{"formula": "TiVSb", "sg": "P-3m1", "xc": "GGA-PBE", "net spin moment [μB per atom]": 0.00}
{"formula": "ordered Cs₀.₅Rb₀.₅PaS₃", "sg": "P4/mmm", "xc": "r²SCAN+rVV10", "theoretical band gap [eV]": 1.48}
{"formula": "rutile-type ZrO2", "sg": "P42/mnm", "xc": "GGA-PBE", "theoretical minimum direct energy gap [eV]": 3.59, "measured": "ZrO2 (monoclinic, P21/c): smallest direct gap 5.3 eV (electron energy loss spectroscopy)"}
{"formula": "NaLiSi₃O₇", "sg": "Cc", "xc": "an optimally tuned hybrid (PBE-based)", "theoretical lowest direct band gap minus fundamental band gap from the optimally tuned hybrid [eV]": 0.18, "tuned percentage of short-range HF exchange [%]": 39.2, "⟨r²⟩ − ⟨r⟩² of the Wannier function used for tuning [Å²]": 1.04}
{"formula": "W2IrB6", "sg": "Cmcm", "xc": "r²SCAN", "volume [A^3/atom]": 9.4}
{"formula": "antifluorite Mg₂Pb", "xc": "r²SCAN", "shear modulus [GPa]": 33, "Young's modulus (Y) [GPa]": 78, "measured": "shear modulus 28.3 GPa, Young's modulus 68.2 GPa"}
{"formula": "AmNiBN", "sg": "P4/nmm", "xc": "r²SCAN", "shear modulus [GPa]": 86, "Young's modulus (Y) [GPa]": 217}
{"formula": "BaPbHgF₆", "sg": "P-6", "xc": "r²SCAN, harmonic", "lowest zone-center optical phonon frequency from r2SCAN (imaginary modes shown as negative) [cm-1]": 18, "r2SCAN wavenumber of the highest optical mode at Γ excluding the non-analytical term [cm-1]": 378, "minimum r2SCAN phonon frequency at cell-doubling zone-boundary points (negative if imaginary) [cm-1]": 11, "r²SCAN minimum phonon frequency (negative if imaginary, otherwise set to 0) [cm-1]": 0, "highest lattice vibrational frequency from the r2SCAN meta-GGA [cm-1]": 383, "average phonon frequency (r2SCAN) [cm-1]": 170}